Computed values

| compound | symmetry | case | functional | remark | volume [Å³ per atom] | observed |
|---|---|---|---|---|---|---|
| OsAgO₄ | I-4 | - | PBEsol | doubtful | 19.5 | - |
| cubic cadmium selenide | F-43m | - | r2SCAN+D3(BJ)-ATM | - | 28.5 | CdSe (P63mc): volume = 28.05 Å³/atom (diffraction) |
| MgAg₂SiTe₄ | I-42m | -1% biaxial strain in the (100) plane | MACE-MPA-0 (machine-learned potential) | - | 32.1 | - |
| Mo₃WO₁₂ | Cm | +1.2% biaxial strain in the (001) plane | vdW-DF | - | 14.9 | - |
| GeBiTe₂Se | C2 | -1% biaxial strain in the (001) plane | rVV10 | - | 32.7 | - |
| YNiB₂ | Amm2 | +1.5% uniaxial strain along [100] | r2SCAN | - | 13.8 | - |
| V₄B₂SnGe | P-6m2 | - | PET-MAD-S 1.6 (machine-learned potential) | - | 13.1 | - |
| MgCdSSe | P6₃mc | - | HSE06 | - | 25.8 | - |
| Ru₄Al₃Ge | Pmmm | - | PET-OMat-S (machine-learned potential) | - | 13.6 | - |
| NbOCl₂Br | C2/m | at 4 GPa | rVV10 | - | 21.1 | - |
| La₃Tl₃Se₂STe₃ | Cm | - | MACE-MPA-0 (machine-learned potential) | - | 35.5 | - |
| Cd₂Sn₂SSe₃ | Pmm2 | - | HISS | - | 24.5 | - |
| NbTa2MoB4 | Amm2 | - | HSE06 | - | 10.9 | - |
| TiIrRhSn | I-4m2 | - | PBEsol | - | 15.4 | - |
| In₆PAs₄Sb | P3m1 | - | PET-MAD-S 1.6 (machine-learned potential) | - | 28.9 | - |
| Tl2HSBr | P21/m | - | MACE-MPA-0 (machine-learned potential) | - | 29.4 | - |
| Al₂B₃N₅ | R3m | -0.75% biaxial strain in the (0001) plane | PBEsol | - | 7.6 | - |
| LiZrRuAs | F-43m | - | r2SCAN | - | 14.9 | - |
| Zr₂ZnGa₅ | Cmmm | - | HSE06 | - | 17.3 | - |
| In₂AuSn₂ | P3m1 | - | PET-OMat-S (machine-learned potential) | - | 27.3 | - |
| corundum-type indium oxide | - | - | r2SCAN+D3(BJ)+SOC | - | 12.6 | volume = 12.61 Å³/atom (diffraction) |
| MgPd₂Sb | Fm-3m | - | MS2 | - | 16.7 | - |
| Zr2O | Pnnm | - | optB86b-vdW | - | 15.7 | - |
| TiPdAl | P63/mmc | +2% biaxial strain in the (0001) plane | PET-OMAD-S (machine-learned potential) | - | 15.3 | - |